Compound; Symmetry; Case; Functional; Remark; Result; experiment
FeMn₂O₃; Ibam, orthorhombic; -; DFT-r2SCAN; -; volume per atom 13 A^3/atom; -
Bi₂O₃; P2₁2₁2₁, orthorhombic; -; DFT-r2SCAN; -; "shear modulus 27 GPa; modulus of elasticity 69 GPa"; Bi2O3 (β (tetragonal)): Young's modulus = 90 GPa (490 nm film on fused quartz, (021) oriented, nanoindentation)
PSe₆Sr₂Y; P2₁, monoclinic; -; DFT-r2SCAN; -; magnetic moment per atom 0.0 μB/atom; -
Bi2O2(SO3); Pnma; -; r2SCAN+rVV10; -; volume per atom 14 A^3/atom; -
Fe3O4; I212121; -; r2SCAN+U; -; volume per atom 11 A^3/atom; Fe3O4 (Fd-3m): volume = 10.60 Å³/atom (298 K, diffraction)
CsMgMnSb₂; P4₂/mmc, tetragonal; -; DFT-r2SCAN; -; "crystallographic density Dx 4.52 g cm⁻³; energy relative to competing phases 34 meV/atom; cohesive energy (E_coh) 2.65 eV per atom; DOS at the Fermi level 0.30 per eV per atom"; -
AgNbO₅Ti; C2/m, monoclinic; -; DFT-r2SCAN; -; "crystallographic density Dx 4.88 g cm⁻³; energy relative to competing phases 33 meV/atom; cohesive energy (E_coh) 6.05 eV per atom"; -
Gd2Cr2O7; I41/a; -; r2SCAN+U; -; volume per atom 11 A^3/atom; -
Mn₄N₃(001) surface; I4/mmm, tetragonal; -; DFT-r2SCAN; -; surface energy γ 1.1 J m⁻²; -
Na3SbTeSe3; R3m; -; r2SCAN+rVV10; -; "crystallographic density Dx 4.22 g cm⁻³; energy relative to competing phases 58 meV/atom; cohesive energy (E_coh) 2.91 eV per atom"; -
FeV2O4; Fd-3m; (101) surface; r2SCAN+rVV10; may be polar; surface energy γ 1.7 J m⁻²; -
Ir₂OS₃; P2₁/c, monoclinic; -; r2SCAN+rVV10; -; magnetic moment per atom 0.0 μB/atom; -
B₆TaTi₂; P6/mmm, hexagonal; -; DFT-r2SCAN; -; "crystallographic density Dx 7.23 g cm⁻³; energy relative to competing phases -11 meV/atom; cohesive energy (E_coh) 7.06 eV per atom; DOS at the Fermi level 0.22 per eV per atom"; -
LiO₄Re; F4̄3m, cubic; -; DFT-HSE06; -; calculated E_gap 6.0 eV; -
AlGa₃O₆; P1̄, triclinic; -; DFT-r2SCAN; -; B0 188 GPa; -
Ca₂CuFe₂O₇Sr; P4/mmm, tetragonal; transition: Néel; r2SCAN+U linear response; above the gap, and may be far too high; magnon band width W_mag (linear-response method) 589 meV; -